Computed values

compound & symmetry & system & method & result & experiment \\
\hline
CdHgZn2S4 & Pm & on the lattice of CdHgZn2Se4 & GW (G₀W₀@PBEsol) & calculated lowest direct bandgap 1.292 eV & - \\
Sr$_{2}$ZrPtO$_{6}$ & I4/m, no. 87 & - & WC & calculated lowest direct bandgap 1.573 eV & - \\
ordered GaP$_{0.5}$As$_{0.5}$ & Cm, no. 8 & (010) plane strained biaxially by +3%, remaining dimensions unchanged & HISS & calculated lowest direct bandgap 1.750 eV & GaP0.5As0.5 (alloy, F-43m): smallest direct gap 2.04 eV (polycrystal, 1e+17 carriers per cm³, 300 K, electroreflectance) \\
RaMgSbH & P3m1, no. 156 & fixed RaMgAsH cell & DD-RSH-CAM & calculated lowest direct bandgap 2.976 eV & - \\
Te$_{2}$Se & R3m, no. 160 & under an applied pressure of 0.5 GPa & HSE06+D3 & calculated lowest direct bandgap 1.031 eV & - \\
pyrite-type GeN$_{2}$ & Pa$\bar{3}$, no. 205 & ε_[111] = -2%, uniaxial & evGW@r2SCAN & calculated lowest direct bandgap 5.144 eV; median photon energy of the optical transitions 10.74 eV & - \\
barium chromate & I4$_{1}$/a, no. 88 & ε_[100] = -1%, uniaxial & TM & calculated lowest direct bandgap 2.620 eV & unstrained BaCrO4 (Pnma): optical gap 2.63 eV (at an unstated temperature) \\
MgHg4Zn2S7 & Imm2 & - & HSE06 hybrid DFT & calculated lowest direct bandgap 1.347 eV & - \\
K$_{2}$SrCdSb$_{2}$ & P$\bar{4}$m2, no. 115 & - & MS2 & calculated lowest direct bandgap 0.870 eV & - \\
KSbBr4 & C2/m & - & TASK & calculated lowest direct bandgap 2.580 eV & - \\
KAgPtF$_{6}$ & P312, no. 149 & - & HSE06 hybrid DFT & calculated lowest direct bandgap 4.025 eV & - \\
potassium pentaselenide & C2/m, no. 12 & - & HSE06 hybrid DFT & calculated lowest direct bandgap 1.924 eV; hole effective mass (harmonic mean over directions) 0.502 m₀ & - \\